| compound | symmetry | case | method | remark | static relative permittivity | measured |
|---|---|---|---|---|---|---|
| zinc-blende AlP | F-43m | - | PBEsol | - | 10.5 | static permittivity = 9.8 (compilation) |
| elpasolite (K₂NaAlF₆) | - | -1% biaxial strain in the (111) plane | PBEsol | - | 7.1 | - |
| KMgBO₃ | P6₃/mmc | - | PBEsol | - | 7.9 | - |
| NaCl-type BaS | - | - | PBEsol | - | 14.5 | static permittivity = 11.3 |
| AlGaB₂N₄ | Amm2 | +2% uniaxial strain along [001] | PBEsol | - | 10.5 | - |
| YScSi₂O₇ | C2 | +2.4% biaxial strain in the (001) plane | PBEsol | - | 10.9 | - |
| ZrSi2C3 | P63mc | - | PBEsol | doubtful | 18.9 | - |
| RbO₃Cl | R3m | +1.6% uniaxial strain along [1-100] | PBE | - | 5.9 | - |
| ferroelectric NaNO₂ | - | +4.5% shear strain between [001] and [100] | PBEsol | - | 5.0 | unstrained NaNO2 (Imm2): static permittivity = 8 (single crystal, 300 K, largest value) |
| zinc-blende CdS | F-43m | -0.5% biaxial strain in the (110) plane | PBEsol | doubtful | 9.8 | unstrained CdS (wurtzite, zincblende): static permittivity = 8.9 (300 K) |
| NaYbS2 | R-3m | on the lattice of NaYbSe2 | PBEsol | - | 18.0 | - |
| zinc blende GaN | F-43m | +2.25% uniaxial strain along [001], other dimensions held | PBE | - | 11.5 | unstrained GaN (zincblende, F-43m): static permittivity = 9.3 |
| ZrTiN2Br2 | Pmm2 | - | PBE+D3(BJ) | doubtful | 42.7 | - |
| NaCl-type NaH | - | -1% biaxial strain in the (001) plane | PBEsol | - | 9.4 | - |
| LiInO₂ | R-3m | - | PBEsol | - | 26.8 | - |
| Al4PAs3 | Amm2 | - | PBE | - | 11.3 | - |